Simulation summary

formula	symmetry	system	measured	functional	remark	result
Cu3Nb4	P6/mmm, hexagonal	-	-	MS-PBEl	-	density of states within about 0.2 eV of the Fermi energy 0.883 states/eV per atom
AuCs2F6K	Fm-3m, cubic	using the Cs2KCuF6 cell parameters	-	PBEsol+SOC	doubtful: a missing or small moment may come from starting with too little spin, or none	calculated Eg 0.00 eV
CdS3Te2Zn4	R3m, rhombohedral	at p = 4 GPa	-	Stillinger-Weber (force field)	without LO-TO splitting	maximum zone-center phonon frequency (no LO-TO splitting) 460 1/cm
NaScSeTe	R3m, rhombohedral	-	-	vdW-DF-C09	-	hole conductivity effective mass (directional harmonic mean) 0.310 m_e; Hill shear modulus 27.50 GPa; E_Hill 67.61 GPa; elastic stiffness c11 89.56 GPa; elastic stiffness c12 21.83 GPa
GeO5Sr3	P-43m, cubic	-	-	TPSSh	-	calculated Eg 3.49 eV
InSeI (indium selenoiodide)	C2/m, monoclinic	-	InSeI (I41/a): volume = 36.45 Å³/atom (diffraction)	r²SCAN+D3(BJ)	-	V/N 34.7 Å³ per atom
Hf3P4Sc	P3m1, trigonal	-	-	SevenNet-l3i5 (machine-learned potential)	-	frequency of the lowest Γ-point optical mode (negative values denote imaginary frequencies) 63.52 1/cm
CrMn2Pd	Fm-3m, cubic	-	-	MACE-MPA-0 (machine-learned potential)	doubtful: the cell is unstable against strain in DFT	polycrystalline longitudinal sound velocity 5.051 km/s; transverse acoustic velocity vT in polycrystalline form 2.550 km/s; Debye temperature from elastic constants 353.9 K
CaMg3Se4	Cm, monoclinic	at p = 1 GPa	-	HSE06	-	calculated Eg 2.68 eV
ordered Ge0.2Si0.8	I-4m2, tetragonal	at p = 1 GPa	-	PBEsol	-	frequency of the lowest Γ-point optical mode (negative values denote imaginary frequencies) 81.13 1/cm
HfTe4	P4/mcc, tetragonal	-	-	PBEsol	-	bulk modulus 30 GPa
ClH3Rb4	Pm-3m, cubic	-	-	PBEsol	-	V/N 29.9 Å³ per atom